Calculated properties

cubic perovskite PbTiO3 by DFT (LDA) -> calculated min. direct gap 1.497 eV
corundum-type Rh2O3, +0.8% biaxial strain in the (0001) plane by DFT (PBE) -> a-axis length 5.217 Å, unit-cell parameter c 13.89 Å, calculated density 7.726 g/cm^3, average distance from each atom to its closest neighbor 2.057 Å, shortest O–neighbor distance in the first coordination shell 2.057 Å, maximum first-shell bond length around oxygen 2.087 Å; vs expt.: unstrained Rh2O3 (I, corundum, R-3c): density 8.02 g/cm³ (298 K, X-ray density); unstrained Rh2O3 (corundum type, R-3c): a = 5.11, c = 13.82 Å
TaNbO4 [Cmmm, #65] by SevenNet-0 (machine-learned potential) -> volume 12.1 Å^3/atom
double perovskite Cs2NaYCl6, at 1.5 GPa by DFT (r2SCAN) -> a-axis length 10.52 Å, calculated density 3.365 g/cm^3, average distance from each atom to its closest neighbor 2.832 Å, shortest Y–neighbor distance in the first coordination shell 2.603 Å, maximum first-shell bond length around yttrium 2.603 Å, ΔV/V -5.541 %; vs expt.: Cs2NaYCl6 (Fm-3m) at ambient pressure: a = 10.74 Å (diffraction)
Sc2O3 [R3m, #160], -0.5% uniaxial strain along [1-100] by rigid-ion Morse (force field) -> strain energy 0.098 meV per atom, σ (uniaxial, tension positive) -0.503 GPa
HfTaGeO6 [Imm2, #44], at 15 GPa by WC -> density of states within about 0.2 eV of the Fermi energy 0.093 states/eV per atom
HfCoNi2Si4 [Pm, #6], at 20 GPa by WC -> density of states within about 0.2 eV of the Fermi energy 0.404 states/eV per atom
TlAl2P3 [I-4m2, #119] by DFT (LDA) (remark: without LO-TO splitting) -> maximum zone-center phonon frequency (no LO-TO splitting) 434 cm^-1
CoO [R-3m, #166] by DFT (r2SCAN) -> calculated band-gap energy 0.00 eV
Al8NAs4Sb3 [P3m1], on the lattice of Ga8NAs4Sb3 by DFT (PBEsol) -> density of states within about 0.4 eV of the Fermi energy 0.088 states/eV per atom
Li2TaNbO6 [C2/c] by MACE-MPA-0+D3(BJ) (machine-learned potential) -> ω_max(Γ) of the simulation cell 737.5 cm^-1, relative energy E_rel (reference: C2 ordering) 0.046 meV per atom
Mn3Co3GaPb [P4mm, #99], on the lattice of Mn3Co3GaGe by DFT (PBEsol) -> total magnetic moment per atom 1.12 μ_B/atom
AuAg9InSn [P4mm, #99] by PET-OMAD-S (machine-learned potential) -> single-crystal elastic constant C44 37.56 GPa, ν (Hill average) 0.376, v_L (polycrystal) 3.602 km/s, transverse wave speed c_T in a polycrystalline solid 1.608 km/s, Debye temperature Θ_D from the average sound velocity 207.9 K
Ti2Au [I4/mmm, #139], at 1.5 GPa by DFT (PBE) -> volume 17.1 Å^3/atom
HfZr3N4 [P4/mmm, #123] by DFT (PBEsol) -> Fermi-level density of states 0.312 states/eV per atom
TiSi3C4 [Pm, #6], at 3 GPa by DFT (PBEsol) -> volume 10.7 Å^3/atom